We ran PET-OMat-S (machine-learned potential) on CuAgB2C2 (#164) (remark: doubtful: it relaxed to a cell whose proportions differ from the given one's by over 8%) and found that its lowest ω_opt(Γ) (< 0 if imaginary) is -125.7 cm-1.
When MgPb3O4 (I4mm) (+1.5% biaxial strain in the (001) plane) is calculated with rev-vdW-DF2, the out-of-plane strain normal to (001) is -2.819 %.
We ran DFT (LDA) on Al2PAs (P3m1) (+1.2% shear strain between [1-100] and [0001]) and found that its calculated E_gap is 1.7 eV.
We ran hybrid DFT (HSE06) on MgGeZn2O4 (#156) and found that its calculated minimum direct band gap is 2.330 eV.
When intermetallic Fe2PtNi9 (#123) (+3% (001) biaxial strain, out-of-plane dimension fixed) is calculated with MACE-MPA-0 (machine-learned potential), the elastic strain energy is 26.89 meV per atom and the mean biaxial stress (tension positive) is 11.52 GPa.
When tin oxide (SnO2) (#139) is calculated with LAK, the calculated E_gap is 2.6 eV. As measured, SnO2 (P42/mnm) has a band gap of 3.54 eV.
We ran DFT (r2SCAN) on MoSSe (#187) and found that its calculated E_gap is 0.7 eV. In the lab, MoSSe (P3m1) shows an optical gap of 1.78 eV (film, 1 layer, 0 K, photoluminescence of the neutral exciton).
We ran DFT (r2SCAN) on PdSb2 (Pa-3) and found that its atomic volume is 23 A^3/atom. Experimentally, it has a volume of 22.45 Å³/atom (diffraction).
When lead hafnium tin oxide (Pb2HfSnO6) (#25) is calculated with DFT (PBEsol), the harmonic mean of the directional hole effective masses is 0.635 m_e.
When calcium scandium hafnium oxide (CaSc2HfO6) (#155) is calculated with DFT (PBE), the harmonic mean of the directional hole effective masses is 0.781 m_e.
We ran DFT (PBE) on W2MoO9 (Cmmm) (+1% biaxial strain in the (001) plane) and found that its calculated minimum direct band gap is 0.937 eV.
When Hf4AlN3 (P63/mmc) (+1% biaxial strain in the (0001) plane) is calculated with PET-MAD-S 1.6 (machine-learned potential), the atomic volume is 14 A^3/atom.
When intermetallic PdPb2 (#140) (biaxially strained by +1% in the (001) plane) is calculated with DFT (r2SCAN), the atomic volume is 24 A^3/atom. Experiment gives unstrained PdPb2 (I4/mcm) a volume of 22.95 Å³/atom (diffraction).
When In2NP (#115) (constrained to the In2NAs lattice) is calculated with PBE+D3(BJ), the lowest ω_opt(Γ) (< 0 if imaginary) is 83.58 cm-1.
We ran DFT (PBEsol) on zinc tungsten nitride (Zn3WN4) (#4) and found that its volumetric mass density is 7.281 g/cm^3, its mean distance to the closest neighbouring atom is 1.883 Å, its cell length a is 5.587 Å, its cell parameter along the b axis is 5.401 Å, its lattice constant c is 6.592 Å and its lattice angle β of the conventional cell is 91.04 degrees.
We ran DFT (PBEsol) on vanadium iron carbide (VFeC) (#156) (-0.8% uniaxial strain parallel to [0001]) (remark: doubtful) and found that its magnetic moment per atom is 0.3 μB per atom.
We ran r2SCAN+rVV10 on Sn2Ge2SSe3 (#6) and found that its atomic volume is 25 A^3/atom.
When ordered W0.75Mo0.25O3 (#107) (P = 2 GPa) is calculated with DFT (r2SCAN) (remark: doubtful), the m_e* is 0.27 m_e.
When B1 LiBr (+5.4% shear deformation between [001] and [110]) is calculated with GW (G0W0 from PBE), the calculated E_gap is 6.9 eV. In the lab, unstrained LiBr (Fm-3m) shows a band gap of 7.6 eV.
We ran MACE-MPA-0 (machine-learned potential) on tantalum boride (TaB2) (#194) and found that its modulus of rigidity (Hill average) is 236.4 GPa, its Hill Young's modulus E_H is 575.0 GPa, its elastic stiffness coefficient c11 is 607.0 GPa, its elastic stiffness coefficient c12 is 149.4 GPa, its elastic stiffness coefficient c13 is 200.1 GPa and its elastic stiffness coefficient c33 is 753.2 GPa. In experiments on TaB2 (P6/mmm), the shear modulus is 228 GPa (powder) and the Young's modulus is 550 GPa.
We ran DFT (PBE) on ordered Zn0.25Cd0.75O (#215) and found that its atomic volume is 16 A^3/atom.
When InAuSb2 (P-4m2) is calculated with MACE-MPA-0 (machine-learned potential) (remark: without LO-TO splitting), the highest optical phonon frequency at Γ is 155 cm-1.
We ran PET-OMat-S (machine-learned potential) on Cu4As2S (#123) and found that its formation energy is 0.2 eV/atom.
We ran DFT (PBE) on Ba2ZnAsBi (Ima2) (+0.8% uniaxial strain along [100]) and found that its maximum first-shell Bi–neighbour separation r_max is 2.911 Å and its average transverse strain is -0.144 %.